Calculated properties

Q: What does PBE give for the (0001) surface of hcp Co (P63/mmc) (6.0 Å film)?
A: The E_vac − E_F is 4.99 eV.
Measurements on the (0001) surface of Co (P63/mmc) find a work function of 5.2 eV (single crystal, (0001) face, angle-resolved photoemission).

Task: estimate the rev-vdW-DF2 result for a (001) thin film of GeO2 (germanium dioxide) (around 9 angstroms thick, outermost oxygen swapped out for selenium).
Answer: E_vac − E_F 5.16 eV

Task: estimate the optB88-vdW result for a two-dimensional crystal of rhombohedral germanium selenide (R3m) (3-layer-thick film) (remark: doubtful).
Answer: E_vac − E_F 5.24 eV
In experiments on GeSe (Pnma), the work function is 5.27 eV (photoemission).

Task: estimate the PBE+D3 result for the (0001) surface of hcp Cu (P63/mmc) (6.2 Å film).
Answer: E_vac − E_F 4.37 eV
As measured, Cu (Fm-3m) has a work function of 4.7 eV (approximate value, photoelectric).